HSE06+D3(BJ) run on C16H10HgN4O2 (space group P-1, No. 2), external pressure of 3 GPa finished: theoretical smallest direct gap = 2.321 eV
HSE06 hybrid DFT run on La2SbSe (space group Fd-3m, No. 227), (001)-plane biaxial strain: -1.2% finished: N(E) within ~0.4 eV of EF = 0.326 states/eV per atom
PET-OMat-S (machine-learned potential) run on Cu2ZnPbS4 (space group I-42m) finished: E_f = -0.37 eV per atom
DFT (PBEsol) run on PrRhNiSnSb (space group P4/nmm) finished: net spin moment = 0.47 μB/atom
HSE06 hybrid DFT run on InNiAuAg (space group P3m1, No. 156) finished: single-crystal elastic constant C13 = 92.08 GPa, single-crystal elastic constant C33 = 167.5 GPa, single-crystal elastic constant C44 = 38.64 GPa, Poisson's ratio from the Hill-averaged bulk and shear moduli = 0.384, longitudinal sound velocity vl (polycrystalline) = 3.431 km s⁻¹, aggregate shear-wave velocity VS = 1.489 km s⁻¹
r2SCAN meta-GGA run on Ni2ZrSi2 (space group I4/mmm, No. 139), (100)-plane biaxial strain: +1% finished: unit-cell edge length c = 9.738 Å, density = 6.414 g/cm3, average distance from each atom to its closest neighbor = 2.386 Å, minimum first-shell distance around Si = 2.258 Å, longest Si–neighbour distance in the first coordination sphere = 2.343 Å, relative change in the (100) interplanar spacing = -0.897 %; vs measured: unstrained Ni2ZrSi2 (I4/mmm): a = 3.75, c = 9.68 Å (diffraction)
optB88-vdW run on NbP2 (space group C2/m, No. 12) finished: theoretical E_gap = 0.00 eV
r²SCAN+rVV10 run on tetragonal PbO, [100]–[001] shear strain: +2.25% finished: average distance from each atom to its closest neighbor = 2.313 Å, minimum first-shell distance around O = 2.313 Å, longest O–neighbour distance in the first coordination sphere = 2.318 Å
r2SCAN meta-GGA run on ZrBaO3 (space group I4/mcm, No. 140) (remark: doubtful: two programs disagree under PBEsol) finished: average distance from each atom to its closest neighbor = 2.266 Å
DFT (PBEsol) run on Zn3Pt12Cr (space group P4/mmm, No. 123) finished: N(E) within ~0.4 eV of EF = 0.812 states/eV per atom, spin polarization around the Fermi energy = 16.38 %, arithmetic mean of the Voigt and Reuss shear moduli = 94.69 GPa, Young's modulus E in the Hill approximation = 252.3 GPa, single-crystal elastic constant C11 = 340.8 GPa, single-crystal elastic constant C12 = 205.3 GPa
r2SCAN meta-GGA run on ThNaKCl6 (space group Cm, No. 8), constrained to the KNaPuCl6 lattice (remark: doubtful) finished: hole effective mass (harmonic mean over directions) = 2.845 m_e
DFT (PBEsol) run on Cr2InNaO8 (space group C2/m, No. 12) finished: atomic volume = 14.5 Å^3/atom